Q: What does r²SCAN give for elpasolite K₂LiAlF₆?
A: The rigidity modulus is 31.8 GPa and the Young modulus is 81 GPa.

Q: What does HSE give for B1 Na3 Se3 (space group P6₃/m)?
A: The calculated bandgap is 3.35 eV.

Task: estimate the r2SCAN+rVV10 result for Na1 Sb1 Sr2 (space group Fm3̄m).
Answer: enthalpy of formation -0.59 eV per atom

Q: What does r²SCAN give for Ti4 V1 W4 (space group I4/mmm)?
A: The ρ is 11.36 g/cm3, the decomposition energy ΔEd (compound minus competing phases) is 83 meV/atom, the cohesive energy per atom is 6.11 eV per atom and the DOS at EF is 1.28 per eV per atom.

Q: What does r²SCAN give for Al1 Be2 O6 Sb1 (space group C2)?
A: The atomic volume is 9.1 A^3/atom.

Q: What does r²SCAN give for lithium carbonate (space group Cm)?
A: The atomic volume is 9.3 A^3/atom.
As measured, Li2CO3 (C2/c) has a volume of 9.74 Å³/atom (diffraction).

Task: estimate the GGA-PBEsol result for CsCl-type LaHg (space group Pm3̄m).
Answer: calculated bandgap 0.00 eV

Task: estimate the GGA-PBEsol result for As1 N1 U1 (space group P4/nmm).
Answer: ρ 10.45 g/cm3 and DOS at EF 1.34 per eV per atom

Q: What does r2SCAN+U+rVV10 give for F6 Fe1 Hg1 (space group P1̄)?
A: The magnetic moment per atom is 0.00 μB per atom.

Q: What does GGA-PBE give for La2RuI2 (space group P-3m1)?
A: The calculated smallest valence-to-conduction band separation at the same k-point is 0.53 eV.

Task: estimate the r2SCAN+rVV10 result for Cu3ScS3 (space group R-3).
Answer: ρ 4.91 g/cm3, decomposition energy ΔEd (compound minus competing phases) 8 meV/atom and cohesive energy per atom 4.64 eV per atom

Task: estimate the r2SCAN0 result for Br6 K3 Lu1 (space group R3).
Answer: magnetic moment per atom 0.00 μB per atom

Task: estimate the r2SCAN+rVV10 result for As1 Nb1 Si1 (space group P4/nmm).
Answer: atomic volume 16.1 A^3/atom
As measured, it has a volume of 16.04 Å³/atom (diffraction).

Task: estimate the r2SCAN+U result for Cs1 F6 Fe1 Pd1 (space group Imma).
Answer: ρ 4.49 g/cm3 and decomposition energy ΔEd (compound minus competing phases) -4 meV/atom
Measurements on Cs1 F6 Fe1 Pd1 (cubic, Fd-3m) find a density of 4.51 g/cm³ (X-ray).

Q: What does GGA-PBEsol give for Sc4Rh7Si6 (space group Im-3m)?
A: The atomic volume is 14.8 A^3/atom.

Q: What does r²SCAN give for Mg1 O6 Sr2 Te1 (space group I4/m)?
A: The enthalpy of formation is -2.55 eV per atom.

Q: What does r²SCAN give for CoNi3 (space group Pnma)?
A: The atomic volume is 10.6 A^3/atom.

Q: What does GGA-PBE give for WIrGa (space group F-43m)?
A: The enthalpy of formation is -0.18 eV per atom.

Q: What does GGA-PBEsol give for fergusonite yttrium niobate?
A: The ρ is 5.63 g/cm3.
Experiment gives YNbO4 (C2/c) a density of 5.57 g/cm³ (β-fergusonite, calculated from cell).

Task: estimate the GGA-PBE result for Zr6B2S7 (space group P-31m).
Answer: magnetic moment per atom 0.00 μB per atom

Q: What does r2SCAN+rVV10 give for PdRhTe2 (space group P-3m1)?
A: The atomic volume is 21.2 A^3/atom.

Task: estimate the r²SCAN result for Li1 Sb3 Zr2 (space group P4̄m2).
Answer: atomic volume 23.0 A^3/atom

Task: estimate the r2SCAN+U+rVV10 result for Cl5 Mn4 N1 (space group C2/m).
Answer: ρ 3.62 g/cm3 and decomposition energy ΔEd (compound minus competing phases) 57 meV/atom

Task: estimate the r²SCAN result for TiCuAs (space group P-62m).
Answer: magnetic moment per atom 0.00 μB per atom